With DFT (LDA), we obtain for Cd$_3$Ta in I4/mmm, No. 139 (pressurized to 8 GPa) a N(E) within ~0.2 eV of E$_F$ of 0.821 states/eV per atom and an average Fermi velocity of 3.561 10⁵ m/s.
Calculations on rhombohedral perovskite KNbO$_3$ (+0.8% (0001) biaxial strain) with DFT-PBE yield a theoretical direct gap E$_g$,dir of 3.431 eV.
Calculations on TiWCu$_2$S$_4$ in P3m1, No. 156 (pressurized to 1 GPa) with DFT-PBE yield a N(E) within ~0.2 eV of E$_F$ of 0.533 states/eV per atom.
Calculations on TaSbV$_2$O$_{10}$ in P4, No. 75 (-1.6% (001) biaxial strain) with PET-OMat-S+D3(BJ) (machine-learned potential) yield a mean atomic volume of 12.6 Å^3/atom.
With SevenNet-l3i5 (machine-learned potential), we obtain for Fe$_3$AlO$_6$ in R3, No. 146 a G$_H$ of 88.73 GPa, an aggregate Young's modulus Y (VRH) of 214.7 GPa, an elastic constant C$_{11}$ of 248.0 GPa, an elastic constant C$_{12}$ of 68.88 GPa, an elastic constant C$_{13}$ of 56.07 GPa and an elastic constant C$_{33}$ of 252.4 GPa.
Calculations on ordered Na$_{0.5}$Li$_{0.5}$Te in P6$_3$/mmc, No. 194 (+0.75% (0001) biaxial strain) with DFT-PBEsol yield a lattice parameter a of 4.811 Å, a unit-cell parameter c of 11.08 Å, a density of 4.262 g cm⁻³, a mean nearest-neighbour distance of 2.995 Å, a minimum first-shell distance around Li of 3.079 Å and a largest Li–ligand distance in the first coordination shell of 3.079 Å.
With PBE+D3, we obtain for In$_2$Ga$_2$SeTe$_3$ in Pmm2, No. 25 (pressurized to 3 GPa) a N(E) within ~0.2 eV of E$_F$ of 0.383 states/eV per atom.
With DFT-PBEsol, we obtain for Na$_2$TaBiO$_6$ in P4/mmm, No. 123 a theoretical band gap E$_g$ of 0.00 eV.
With revTPSS, we obtain for TaIrAl$_2$ in I-4m2, No. 119 ([110] axis strained uniaxially by +1.2%) a DOS(E$_F$) of 0.569 states/eV per atom and an average Fermi velocity of 3.452 10⁵ m/s.
Calculations on Ga3Pb2S2 in R-3m with DFT-PBEsol yield a ΔE$_f$ of 0.00 eV/atom.
With DFT (LDA), we obtain for MnFePtNi in Cmmm, No. 65 (pressurized to 1.5 GPa) a mean atomic volume of 11.5 Å^3/atom.
With DFT-PBEsol, we obtain for Ag$_2$GaAlO$_4$ in C2/m, No. 12 a mean atomic volume of 10.9 Å^3/atom.
Calculations on Rh$_3$Pb$_2$S$_2$ in R-3m, No. 166 with DFT-PBEsol yield a mean atomic volume of 18.6 Å^3/atom.
With rSCAN, we obtain for WC-type CrC (-3% equibiaxial strain in (0001), other strain components zero) a theoretical band gap E$_g$ of 0.00 eV.
With DFT (LDA), we obtain for NaCl-type LaAs (-3.6% (001) biaxial strain) (remark: doubtful) a N(E) within ~0.2 eV of E$_F$ of 0.139 states/eV per atom.
With DFT-PBE, we obtain for MgAl$_2$ZrO$_6$ in P4/mmm, No. 123 a directionally averaged hole effective mass (harmonic mean) of 0.884 m_e.
With MACE-MPA-0 (machine-learned potential), we obtain for Ti$_3$VO$_8$ in P2/m, No. 10 (remark: without LO-TO splitting) a top zone-centre optical mode of 756 cm⁻¹.
With DFT-PBEsol, we obtain for Ga$_7$N$_2$P$_5$ in R3m, No. 160 (+1.5% (0001) biaxial strain) a lattice parameter a of 3.726 Å, a unit-cell parameter c of 62.52 Å, a density of 4.445 g cm⁻³, a mean nearest-neighbour distance of 2.198 Å, a minimum first-shell distance around Ga of 1.930 Å and a largest Ga–ligand distance in the first coordination shell of 2.349 Å.
With DFT-PBE, we obtain for Ga2AlN3 in P3m1 (P3m1 order with 17% unlike pairs) (remark: doubtful: it includes the strain energy of another functional's geometry) a ΔE$_f$ of -0.76 eV/atom.
Calculations on HfTa$_2$Nb$_3$C$_6$ in Cm, No. 8 (+3% (100) biaxial strain) with DFT-PBEsol yield a largest Ta–ligand distance in the first coordination shell of 2.278 Å and an out-of-plane strain ε$_⊥$ for the (100) orientation of -2.045 %.
With DFT-PBE, we obtain for RhCo$_3$ in Pmm2, No. 25 (+3% [001] uniaxial strain, lateral dimensions fixed) a mean nearest-neighbour distance of 2.540 Å, a minimum first-shell distance around Co of 2.527 Å and a largest Co–ligand distance in the first coordination shell of 2.713 Å.
With PBE+U, we obtain for BaNi$_2$V$_2$O$_8$ in R-3, No. 148 a lattice parameter a of 5.084 Å and a unit-cell parameter c of 22.98 Å. In the lab, BaNi2V2O8 (R-3) shows a = 5.029, c = 22.345 Å (diffraction).
With PET-OMAD-S (machine-learned potential), we obtain for HgZnPI in Pmm2 (+2% biaxial strain in the (001) plane) a mean atomic volume of 28.4 Å^3/atom.
With RPBE, we obtain for BaSrHf2O6 in Amm2 (remark: doubtful) a theoretical direct gap E$_g$,dir of 3.937 eV.